La3AuN3 [P4/mmm] was studied in r²SCAN, where its density equals 8.423 g cm⁻³, its average nearest-neighbour interatomic distance equals 2.342 Å, its a-axis lattice constant equals 3.767 Å, its unit cell dimension c equals 9.109 Å and its average Au-site bond length (2 nearest neighbors) equals 2.093 Å.
Within LDA, CoAg4Cu3 [P3m1] (+1.5% biaxial strain in the (10-10) plane) is found to have a DOS near EF (about ±0.2 eV) of 0.556 states/eV per atom, a degree of spin polarisation around EF of -46.37 % and a highest spin moment of any atom of 1.737 Bohr magnetons.
spinel Ni3Se4 (+1% biaxial strain parallel to (001)) was studied in PET-OMat-S (machine-learned potential), where its V/N equals 17.9 A^3/atom. Measurements on unstrained Ni3Se4 (C2/m) find a volume of 16.79 Å³/atom (diffraction).
LaMnSbO6 [P312] was studied in GGA-PBEsol, where its speed of sound (longitudinal, polycrystalline) equals 6.233 km s⁻¹, its isotropic aggregate VS equals 3.143 km s⁻¹ and its elastic Debye temperature θD equals 445.3 K.
C6H8FNS2 [P41] was studied in HSEsol, where its theoretical direct gap Eg,dir equals 4.800 eV.
Within PET-OMat-S (machine-learned potential), Ga6AsSb5 [Pmm2] (remark: without LO-TO splitting) is found to have a maximum zone-center phonon frequency (no LO-TO splitting) of 233 cm^-1.
KHBr2 [I4/mcm] was studied in HSE06, where its theoretical direct gap Eg,dir equals 5.563 eV and its orientationally averaged effective hole mass (harmonic average) equals 1.093 m0.
Within LDA, Ca2N2Br [C2/c] (+0.5% biaxial strain parallel to (010)) (remark: doubtful: the average over energy may be far from the value at the Fermi level itself, and can even change the other way) is found to have a DOS near EF (about ±0.2 eV) of 0.421 states/eV per atom.
SrHOCl [C2/m] was studied in SevenNet-l3i5 (machine-learned potential), where its V/N equals 19.6 A^3/atom.
Within GGA-PBEsol, Cr8Al [I4/mmm] is found to have a DOS near EF (about ±0.2 eV) of 0.726 states/eV per atom.
Within r²SCAN, HfTi2Cr2N5 [R3m] (-2.4% biaxial strain in the (10-10) plane) is found to have an a-axis lattice constant of 3.058 Å, a unit cell dimension c of 35.41 Å, a density of 7.945 g cm⁻³, an average nearest-neighbour interatomic distance of 2.078 Å, a shortest Cr–neighbor distance in the first coordination shell of 2.035 Å and a longest Cr bond length in the first coordination shell of 2.125 Å.
C6H6O4 [P21] (at 4 GPa) was studied in r2SCAN+D3(BJ), where its a-axis lattice constant equals 5.176 Å, its cell parameter along the b axis equals 6.898 Å, its unit cell dimension c equals 6.945 Å, its density equals 1.907 g cm⁻³, its average nearest-neighbour interatomic distance equals 1.160 Å and its shortest H–neighbor distance in the first coordination shell equals 1.073 Å. In the lab, C6H6O4 (P21) shows a = 5.753, b = 7.029, c = 7.815 Å (single crystal, 173 K, single-crystal X-ray diffraction, on the paper's own axes).
YSO [Cm] was studied in GGA-PBEsol (remark: doubtful), where its orientationally averaged effective hole mass (harmonic average) equals 1.236 m0.
Mo2RhPt [Cmmm] ([100], [010] shear strain component = +4.5%) was studied in WC, where its DOS near EF (about ±0.2 eV) equals 0.753 states/eV per atom and its average vF equals 4.529 10⁵ m/s.
Ba2Ag3Se2P2 [I4/mmm] was studied in r²SCAN, where its V/N equals 25.8 A^3/atom.
Within r²SCAN, Mg3Cu4In [I4/mmm] is found to have a bulk modulus K of 85 GPa.
Within GGA-PBEsol, CoGaGe [P4/nmm] (-2.4% biaxial strain in the (001) plane) is found to have an a-axis lattice constant of 3.826 Å, a unit cell dimension c of 5.529 Å, a density of 8.260 g cm⁻³, an average nearest-neighbour interatomic distance of 2.438 Å, a shortest Ge–neighbor distance in the first coordination shell of 2.420 Å and a longest Ge bond length in the first coordination shell of 3.056 Å.
Na4Cd4P2BiSb [Pm] ([100], [010] shear strain component = +3.38%) was studied in r²SCAN, where its strain energy Es equals 1.746 meV/atom and its tangential stress equals 0.694 GPa.
Within LDA, C4Cl3CoO4Sn [R3] is found to have a theoretical direct gap Eg,dir of 2.897 eV.
Within GGA-PBEsol, Ga3Al3Sb2PAs3 [Cm] (+3% axial strain along [100] at fixed cross-section) is found to have an orientationally averaged effective hole mass (harmonic average) of 0.140 m0, a strain energy Es of 7.928 meV/atom and a σ_uniaxial (tensile > 0) of 3.516 GPa.
AgGaSe2 [P-4m2] was studied in GGA-PBEsol, where its elastic modulus C44 equals 24.24 GPa, its Poisson's ratio (Hill) equals 0.366, its speed of sound (longitudinal, polycrystalline) equals 3.878 km s⁻¹, its isotropic aggregate VS equals 1.781 km s⁻¹ and its elastic Debye temperature θD equals 205.8 K. In experiments on AgGaSe2 (chalcopyrite, I-42d), the Debye temperature is 156 K.
MoAs2 [Cmc21] (+2% biaxial strain parallel to (001)) was studied in r2SCAN-L, where its V/N equals 17.8 A^3/atom. In experiments on unstrained MoAs2 (C2), the volume is 16.77 Å³/atom (diffraction).
Within vdW-DF-cx, CaLa2TiP4 [P2/m] (remark: doubtful: it includes the strain energy of another functional's geometry) is found to have a formation energy of -1.27 eV atom⁻¹.
EuHg [Pm-3m] (started as CsCl type) was studied in PBEsol+SOC, where its net magnetization equals 3.46 μB/atom.
LaCeCu2Si2 [P-6m2] was studied in LDA, where its net magnetization equals 0.08 μB/atom.
hcp Ru (+1.6% biaxial strain parallel to (0001)) was studied in GGA-PBEsol, where its lowest optical phonon frequency at Γ (imaginary shown as negative) equals 201.7 cm^-1.
Within PBEsol+DMFT, LaFeSn2 [Cmcm] is found to have a theoretical band gap of 0.00 eV.
C8H9IN2O3 [P-1] was studied in HSE03+SOC, where its theoretical band gap equals 3.93 eV.
Within MACE-MPA-0 (machine-learned potential), SrRuFeO6 [P-31c] is found to have a bulk modulus K of 73 GPa.
La4IrO7 [C2/m] (-1.5% uniaxial strain parallel to [010]) was studied in GGA-PBEsol, where its V/N equals 15.0 A^3/atom.
KSrGeO3F [P-6m2] was studied in LDA, where its theoretical band gap equals 2.68 eV.
CuAlBr4 [I-4] was studied in r2SCAN-L, where its conduction-band effective mass equals 0.37 m0.